First-principles data

[DFT-PBE] ordered Si1.5Ge1.5N4 [Pm], (001) biaxial strain, ε = -0.5%: mean atomic volume = 11.5 Å3/atom
[DFT-PBEsol] Li2Zn [P6/mmm]: mean atomic volume = 14.7 Å3/atom
[PET-OMat-S (machine-learned potential)] MnNi2 [P-3m1]: mean atomic volume = 10.8 Å3/atom
[DFT-PBEsol] Ti3W3Ru7 [R3m]: mean atomic volume = 14.8 Å3/atom
[DFT-r2SCAN] fcc Ir [Fm-3m]: mean atomic volume = 14.3 Å3/atom [measured: volume = 14.15 Å³/atom (diffraction)]
[revPBE] CuAu-type NaBi, pressure: 0.5 GPa: mean atomic volume = 29.5 Å3/atom
[PET-MAD-S 1.6 (machine-learned potential)] alpha-NaS [P-62m], -2% uniaxial strain along [1-100]: mean atomic volume = 22.1 Å3/atom [measured: unstrained NaS (R-3m): volume = 26.23 Å³/atom (diffraction)]
[DFT-PBE] NiSe [P4_2/mmc]: mean atomic volume = 19.4 Å3/atom [measured: NiSe (P63/mmc): volume = 15.51 Å³/atom (diffraction)]